DFT results

When monoclinic Na$_2$InReO$_6$ (P2$_1$/c, no. 14) is calculated with r²SCAN, the calculated density is 6.25 g cm⁻³, the E$_{compound}$ − E$_{competing}$ phases is 71 meV atom⁻¹ and the atomisation energy per atom is 4.78 eV per atom.
When orthorhombic CsScSnSe$_4$ (Pmma, no. 51) is calculated with r2SCAN+rVV10, the enthalpy of formation is -1.26 eV per atom.
We ran r²SCAN on cubic MgNiZnSn (F$\bar{4}$3m, no. 216) and found that its enthalpy of formation is 0.02 eV per atom.
In experiments on Zn2(PO4)(OH) (tarbuttite, P-1), the refractive index is 1.66 (at 589 nm, least principal value). When orthorhombic Zn$_2$(PO$_4$)(OH) (Pnnm, no. 58) is calculated with HSE06, on the structure from r2SCAN, of the electrons alone, at long wavelengths, the optical birefringence from the HSE06 hybrid functional is 0.033 and the refractive index n (HSE06) is 1.653.
As measured, SiS2 (Ibam) has a formation enthalpy of -250 kJ/mol (298 K, thermochemical tables). When tetragonal SiS$_2$ (I$\bar{4}$2d, no. 122) is calculated with HSE06, the enthalpy of formation is -0.71 eV per atom.
We ran r2SCAN+rVV10 on Nd2SbTe (P4/mmm) (remark: 4f moments left out) and found that its total magnetic moment per atom is 0.00 μ_B/atom.
We ran Boltzmann equation in r2SCAN on hexagonal KZnP (P$\bar{6}$m2, no. 187) (temperature: 300) and found that its mean κ$_{lat}$ at room temperature obtained by solving the phonon Boltzmann equation with r2SCAN force constants is 6.50 W/m·K.
We ran r2SCAN, of the electrons alone, at long wavelengths on HgMoO4 (C2/c) and found that its double refraction is 0.332 and its index of refraction (n) is 2.264.
We ran GGA-PBE on orthorhombic HfNiAs (Pnma, no. 62) and found that its enthalpy of formation is -0.78 eV per atom.
Experiment gives Sn2SI2 (β, orthorhombic) a density of 5.32 g/cm³ (X-ray density). When rhombohedral Sn$_2$SI$_2$ (R$\bar{3}$m, no. 166) is calculated with rev-vdW-DF2, the calculated density is 5.19 g cm⁻³ and the E$_{compound}$ − E$_{competing}$ phases is 36 meV atom⁻¹.
We ran GGA-PBE on trigonal IrTe$_2$ (P$\bar{3}$m1, no. 164) and found that its total magnetic moment per atom is 0.00 μ_B/atom.
We ran r2SCAN+rVV10 on Ba5CaC12O12N12 (R-3) and found that its enthalpy of formation is -1.42 eV per atom.
When Ba2ZnP2 (Ibam) is calculated with r2SCAN+rVV10, the calculated minimum direct band gap is 1.00 eV.
We ran HSE06 on orthorhombic BiHg$_2$F$_5$ (Amm2, no. 38) and found that its calculated E$_{gap}$ is 3.74 eV.
We ran r²SCAN on tetragonal LiCa$_2$NS (P4/mmm, no. 123) and found that its V/N is 17.5 A^3/atom.
When tetragonal BaAu$_2$Al$_2$ (I4/mmm, no. 139) is calculated with r²SCAN, the calculated density is 8.29 g cm⁻³, the E$_{compound}$ − E$_{competing}$ phases is 24 meV atom⁻¹, the atomisation energy per atom is 3.88 eV per atom and the total density of states (TDOS) at E$_F$ is 0.52 per eV per atom.
We ran r²SCAN on tetragonal PbMo$_2$O$_6$ (P4/mmm, no. 123) and found that its enthalpy of formation is -1.94 eV per atom.
We ran PBEsol, at 300 K with vibrations on MgHfH4 (R-3m) and found that its PBEsol volume at room temperature including vibrational effects is 8.85 A^3/atom.
When cubic TaFeRu$_2$ (Fm$\bar{3}$m, no. 225) is calculated with r²SCAN, the V/N is 14.5 A^3/atom.
When hexagonal NaSnAs (P6$_3$mc, no. 186) is calculated with r2SCAN, of the electrons alone, at long wavelengths, the double refraction is 0.613 and the index of refraction (n) is 3.190.
We ran rev-vdW-DF2 on orthorhombic BeICl (Cmmm, no. 65) and found that its calculated density is 3.45 g cm⁻³.
We ran r2SCAN+rVV10 on tetragonal AgAlTe$_2$ (P$\bar{4}$m2, no. 115) and found that its calculated density is 5.36 g cm⁻³, its E$_{compound}$ − E$_{competing}$ phases is 30 meV atom⁻¹ and its atomisation energy per atom is 3.35 eV per atom.
We ran HSE06 on orthorhombic Cu$_2$SiSe$_3$ (Imm2, no. 44) and found that its calculated minimum direct band gap is 0.57 eV.
When orthorhombic CsLuCdTe$_3$ (Cmcm, no. 63) (temperature: 300, bands: hse06, carriers: electrons, doping: 19) is calculated with r2SCAN's bands fitted to HSE06's (with spin-orbit coupling), the E$_g$ used (HSE06+SOC) is 1.92 eV.
We ran r²SCAN on tetragonal Pd$_2$CuZn (P4/mmm, no. 123) and found that its V/N is 13.5 A^3/atom.
When In2Te (phase not stated) is measured, the formation enthalpy is -19 kcal/mol, or -0.275 eV/atom (298 K). We ran r2SCAN+rVV10 on tetragonal In$_2$Te (I4/mmm, no. 139) and found that its enthalpy of formation is -0.13 eV per atom.
When triclinic Cs$_4$LuSc$_3$O$_8$ (P1, no. 1) is calculated with r²SCAN, the elastic bulk modulus is 46 GPa, the shear elastic modulus is 18 GPa and the Young's modulus E is 49 GPa.
When Li2S (Pnma) is calculated with time-dependent r2SCAN, the main peak position of the TDDFT energy-loss function is 17.7 eV.
We ran HSE06 on In2P2O7 (P21/c) and found that its calculated E$_{gap}$ is 4.84 eV.
When rhombohedral K$_3$LiCa$_4$(BO$_3$)$_4$ (R3, no. 146) is calculated with r²SCAN, the high-frequency dielectric constant ε$_∞$ is 2.50, the minimum optical vibrational frequency is 73 cm⁻¹, the wavenumber of the highest vibrational mode at the Brillouin zone center with TO–LO splitting is 1379 cm⁻¹ and the dielectric factor 1/ε∞ − 1/ε0 in the Fröhlich coupling is 0.254.
Measurements on CaZrO3 (perovskite type, Pnma) find a density of 4.621 g/cm³ (X-ray cell volume). When rhombohedral CaZrO$_3$ (R3c, no. 161) is calculated with r²SCAN, the calculated density is 4.50 g cm⁻³, the E$_{compound}$ − E$_{competing}$ phases is 12 meV atom⁻¹ and the atomisation energy per atom is 6.84 eV per atom.
We ran Boltzmann equation in r2SCAN on KYO2 (R-3m) (temperature: 300) and found that its κ$_l$,avg at room temperature (r²SCAN) is 8.8 W/m·K, its κ$_{lat}$ along the lowest-conductivity axis (T = 300 K, BTE, r²SCAN) is 4.65 W/m·K, its ratio of maximum to minimum directional lattice thermal conductivity at room temperature from the Boltzmann transport equation with the r2SCAN functional is 2.35, its average relative linewidth ⟨Γ/ω⟩ at room temperature from the r2SCAN phonon Boltzmann equation is 1.7 % and its fractional contribution of intermode tunnelling to κ$_{ph}$ at room temperature from the phonon Boltzmann equation in r2SCAN is 2 %.